First-principles data

When rhombohedral In2Al2PAs3 (R3m) (-2.4% (11-20) biaxial strain) is calculated with r2SCAN meta-GGA, the lattice constant a is 3.777 Å, the unit-cell parameter c is 37.14 Å, the crystal density is 5.717 g cm⁻³, the mean nearest-neighbor separation is 2.622 Å, the smallest first-neighbour distance of phosphorus is 2.496 Å and the longest P–neighbour distance in the first coordination sphere is 2.804 Å. We ran GGA-PBE on monoclinic In4Ga4P5As3 (Cm) and found that its lattice constant a is 14.29 Å, its b-axis length is 8.226 Å, its unit-cell parameter c is 7.142 Å, its crystal density is 4.709 g cm⁻³, its mean nearest-neighbor separation is 2.472 Å and its ∠(a, c) of the conventional cell is 110.1 °. We ran PBE+D3(BJ) on trigonal ZrSnO4 (P-3m1) (-0.75% (0001) biaxial strain) and found that its lattice constant a is 3.222 Å, its unit-cell parameter c is 9.182 Å, its crystal density is 5.510 g cm⁻³, its mean nearest-neighbor separation is 2.111 Å, its smallest first-neighbour distance of tin is 2.118 Å and its longest Sn–neighbour distance in the first coordination sphere is 2.118 Å. We ran PBE+U on tetragonal Eu4CaO5 (I4/m) and found that its lattice constant a is 8.067 Å and its unit-cell parameter c is 5.115 Å. We ran PBE+D3(BJ) on In2GaSeS3 (P3m1) (at 3 GPa) and found that its lattice constant a is 3.863 Å, its unit-cell parameter c is 12.48 Å, its crystal density is 4.886 g cm⁻³, its mean nearest-neighbor separation is 2.454 Å, its smallest first-neighbour distance of indium is 2.502 Å and its longest In–neighbour distance in the first coordination sphere is 2.753 Å. When rhombohedral Ag3GaO3 (R32) is calculated with GGA-PBEsol, the lattice constant a is 10.72 Å, the unit-cell parameter c is 3.035 Å, the crystal density is 7.282 g cm⁻³ and the mean nearest-neighbor separation is 1.955 Å. When trigonal Cd2PI (P3m1) is calculated with PBE+D3(BJ), the lattice constant a is 4.367 Å, the unit-cell parameter c is 7.571 Å, the crystal density is 5.083 g cm⁻³ and the mean nearest-neighbor separation is 2.608 Å. We ran PBE+D3(BJ) on tetragonal Au2WS4 (P-42m) (uniaxially strained by +3% along [110]) and found that its lattice constant a is 5.746 Å, its unit-cell parameter c is 5.135 Å, its crystal density is 6.923 g cm⁻³, its mean nearest-neighbor separation is 2.327 Å, its smallest first-neighbour distance of tungsten is 2.269 Å and its longest W–neighbour distance in the first coordination sphere is 2.270 Å. When hexagonal Si3P4 (P63/m) is calculated with GGA-PBE, the lattice constant a is 9.784 Å, the unit-cell parameter c is 3.677 Å, the crystal density is 2.268 g cm⁻³, the mean nearest-neighbor separation is 2.254 Å, the smallest first-neighbour distance of silicon is 2.249 Å and the longest Si–neighbour distance in the first coordination sphere is 2.262 Å. When rhombohedral HfNbO4 (R-3m) (-3% (0001) biaxial strain) is calculated with GGA-PBEsol, the lattice constant a is 3.408 Å, the unit-cell parameter c is 18.08 Å, the crystal density is 9.186 g cm⁻³, the mean nearest-neighbor separation is 2.120 Å, the smallest first-neighbour distance of oxygen is 2.115 Å and the longest O–neighbour distance in the first coordination sphere is 2.238 Å. When tetragonal ordered In0.5Al0.5P (P-4m2) is calculated with GGA-PBEsol, the lattice constant a is 4.008 Å, the unit-cell parameter c is 5.665 Å, the crystal density is 3.718 g cm⁻³, the mean nearest-neighbor separation is 2.420 Å, the smallest first-neighbour distance of aluminum is 2.385 Å and the longest Al–neighbour distance in the first coordination sphere is 2.385 Å. When ScGaN2 (P4/mmm) is calculated with GGA-PBE, the lattice constant a is 3.115 Å, the unit-cell parameter c is 4.443 Å, the crystal density is 5.496 g cm⁻³, the mean nearest-neighbor separation is 2.203 Å, the smallest first-neighbour distance of nitrogen is 2.203 Å and the longest N–neighbour distance in the first coordination sphere is 2.221 Å. We ran r2SCAN meta-GGA on rhombohedral HfTa2MoC4 (R3m) and found that its lattice constant a is 3.166 Å, its unit-cell parameter c is 31.03 Å, its crystal density is 12.66 g cm⁻³ and its mean nearest-neighbor separation is 2.227 Å. We ran GGA-PBE on rhombohedral Li2TaNbS6 (R3) and found that its lattice constant a is 6.319 Å, its unit-cell parameter c is 16.93 Å, its crystal density is 4.085 g cm⁻³, its mean nearest-neighbor separation is 2.373 Å, its smallest first-neighbour distance of niobium is 2.330 Å and its longest Nb–neighbour distance in the first coordination sphere is 2.629 Å. When monoclinic ordered W0.5Mo0.5Pt (Pm) (uniaxially strained by +4.5% along [001]) is calculated with r2SCAN meta-GGA, the lattice constant a is 5.593 Å, the b-axis length is 4.448 Å, the unit-cell parameter c is 5.859 Å, the crystal density is 17.86 g cm⁻³, the mean nearest-neighbor separation is 2.735 Å and the smallest first-neighbour distance of tungsten is 2.688 Å. We ran GGA-PBE on tetragonal Ni3Cu2Al5 (P4/mmm) (uniaxially strained by -1.5% along [110]) and found that its lattice constant a is 2.881 Å, its unit-cell parameter c is 15.08 Å, its crystal density is 5.815 g cm⁻³, its mean nearest-neighbor separation is 2.502 Å, its smallest first-neighbour distance of copper is 2.577 Å and its longest Cu–neighbour distance in the first coordination sphere is 3.039 Å. When orthorhombic La2Ru6InSi3 (Pmm2) (uniaxially strained by +1.5% along [001]) is calculated with GGA-PBEsol, the lattice constant a is 3.698 Å, the b-axis length is 5.557 Å, the unit-cell parameter c is 10.18 Å, the crystal density is 8.601 g cm⁻³, the mean nearest-neighbor separation is 2.567 Å and the smallest first-neighbour distance of lanthanum is 3.157 Å. When MnI2O6 (P21) is calculated with PBE+U, the lattice constant a is 5.680 Å, the b-axis length is 5.433 Å, the unit-cell parameter c is 9.677 Å and the ∠(a, c) of the conventional cell is 90.50 °. As measured, it has a = 11.268, b = 5.05, c = 11.261 Å (powder X-ray diffraction, on the paper's own axes). When wurtzite BP (+1% (0001) biaxial strain) is calculated with r2SCAN meta-GGA, the lattice constant a is 3.220 Å, the unit-cell parameter c is 5.286 Å, the crystal density is 2.924 g cm⁻³, the mean nearest-neighbor separation is 1.973 Å, the smallest first-neighbour distance of phosphorus is 1.973 Å and the longest P–neighbour distance in the first coordination sphere is 1.982 Å. Measurements on unstrained BP (sphalerite, F-43m) find a density of 2.9 g/cm³ (low-temperature form). We ran GGA-PBEsol on TaTe4 (P4/mcc) (-3.6% biaxial strain in the (001) plane) and found that its lattice constant a is 6.254 Å, its unit-cell parameter c is 6.843 Å, its crystal density is 8.579 g cm⁻³, its mean nearest-neighbor separation is 2.845 Å, its smallest first-neighbour distance of tellurium is 2.845 Å and its longest Te–neighbour distance in the first coordination sphere is 3.214 Å. When unstrained TaTe4 (P4/mcc) is measured, a = 6.515, c = 6.811 Å (X-ray diffraction). We ran r2SCAN meta-GGA on monoclinic AgInW2O8 (P2/c) and found that its lattice constant a is 10.26 Å, its b-axis length is 5.844 Å, its unit-cell parameter c is 5.061 Å, its crystal density is 7.863 g cm⁻³, its mean nearest-neighbor separation is 1.909 Å and its ∠(a, c) of the conventional cell is 91.03 °. Measurements on it find a = 10.44, b = 5.87, c = 5.07 Å (crystal structure determination, on the paper's own axes). When hexagonal Co2Si (P-62m) (external pressure of 5 GPa) is calculated with GGA-PBEsol, the lattice constant a is 5.708 Å, the unit-cell parameter c is 3.396 Å, the crystal density is 7.587 g cm⁻³, the mean nearest-neighbor separation is 2.229 Å and the mean radius of the first coordination shell around the cobalt site is 2.438 Å. In the lab, Co2Si (C37, Pnma) at ambient pressure shows a density of 7.28 g/cm³. We ran r2SCAN meta-GGA on tetragonal TlInSe2 (I4/mcm) and found that its lattice constant a is 8.177 Å, its unit-cell parameter c is 6.905 Å, its crystal density is 6.865 g cm⁻³ and its mean nearest-neighbor separation is 2.831 Å. In the lab, it shows a = 8.084, c = 6.844 Å (TlSe type, 298 K, X-ray powder diffraction) and a density of 7.18 g/cm³ (tetragonal, single crystal, 293 K). When trigonal In2AlAs2P (P3m1) (external pressure of 3 GPa) is calculated with r2SCAN meta-GGA, the lattice constant a is 4.111 Å, the unit-cell parameter c is 10.08 Å, the crystal density is 4.925 g cm⁻³, the mean nearest-neighbor separation is 2.466 Å and the mean bond length between the P site and its 4 nearest neighbours is 2.474 Å. We ran GGA-PBEsol on Li4TaCo3O8 (R-3m) and found that its lattice constant a is 5.824 Å, its unit-cell parameter c is 14.67 Å, its crystal density is 5.937 g cm⁻³ and its mean nearest-neighbor separation is 2.026 Å. When hexagonal ScFe6Ge6 (P6/mmm) (spin-restricted) is calculated with GGA-PBE, the lattice constant a is 5.059 Å, the unit-cell parameter c is 7.832 Å, the crystal density is 7.803 g cm⁻³ and the mean nearest-neighbor separation is 2.463 Å. Experimentally, ScFe6Ge6 (P6/mmm) has a = 5.082, c = 8.075 Å (powder X-ray diffraction). We ran PBE+D3(BJ) on GeSiC2 (P-6m2) and found that its lattice constant a is 3.161 Å, its unit-cell parameter c is 6.692 Å, its crystal density is 3.577 g cm⁻³, its mean nearest-neighbor separation is 1.825 Å, its smallest first-neighbour distance of silicon is 1.825 Å and its longest Si–neighbour distance in the first coordination sphere is 1.825 Å. When cubic Y6V4Rh13 (Im-3m) is calculated with GGA-PBE, the lattice constant a is 9.370 Å. We ran GGA-PBE on hcp Sc (external pressure of 4.5 GPa) and found that its lattice constant a is 3.243 Å, its unit-cell parameter c is 5.028 Å, its crystal density is 3.260 g cm⁻³, its mean nearest-neighbor separation is 3.135 Å, its smallest first-neighbour distance of scandium is 3.135 Å and its longest Sc–neighbour distance in the first coordination sphere is 3.243 Å. In experiments on Sc (hcp, P63/mmc) at ambient pressure, a = 3.3 Å (298 K). In experiments on Sc (hexagonal, P63/mmc) at ambient pressure, the density is 2.99 g/cm³ (298 K). When orthorhombic Co3NiSi8 (Cmmm) (+1% (010) biaxial strain) is calculated with GGA-PBE, the lattice constant a is 7.660 Å, the b-axis length is 10.62 Å, the unit-cell parameter c is 3.834 Å, the crystal density is 4.900 g cm⁻³, the mean nearest-neighbor separation is 2.319 Å and the smallest first-neighbour distance of silicon is 2.314 Å. We ran GGA-PBEsol on monoclinic Pt2Co2GeSi3 (Pm) (-1.2% (001) biaxial strain) and found that its lattice constant a is 5.226 Å, its b-axis length is 3.406 Å, its unit-cell parameter c is 5.993 Å, its crystal density is 10.35 g cm⁻³, its mean nearest-neighbor separation is 2.339 Å and its smallest first-neighbour distance of cobalt is 2.308 Å. We ran GGA-PBEsol on trigonal AuInSe2 (P3m1) and found that its lattice constant a is 4.293 Å, its unit-cell parameter c is 6.878 Å, its crystal density is 7.104 g cm⁻³ and its mean nearest-neighbor separation is 2.575 Å.